N2S3Cl2 (thiodithiazyl dichloride) in P21 was studied in r2SCAN+D4, where its mean atomic volume equals 22.0 Å^3/atom.
Measurements on MgSnN2 (alloy, Fm-3m) find a band gap of 2.3 eV. Within hybrid DFT (HSE06), orthorhombic magnesium tin nitride is found to have a theoretical smallest direct gap of 2.27 eV.